Computed values

When sinoite (disilicon dinitride oxide) (under 4 GPa pressure) is calculated with PBEsol, the mean atomic volume is 11.6 A^3/atom. As measured, Si2N2O (Cmc21) at ambient pressure has a volume of 11.82 Å³/atom (diffraction).
We ran CHGNet 0.3.0+D3(BJ) (machine-learned potential) on wurtzite cadmium sulphide (P6₃mc, #186) (+2% biaxial strain parallel to (0001)) and found that its mean atomic volume is 25.6 A^3/atom. Experiment gives unstrained CdS (P63mc) a volume of 25.12 Å³/atom (diffraction).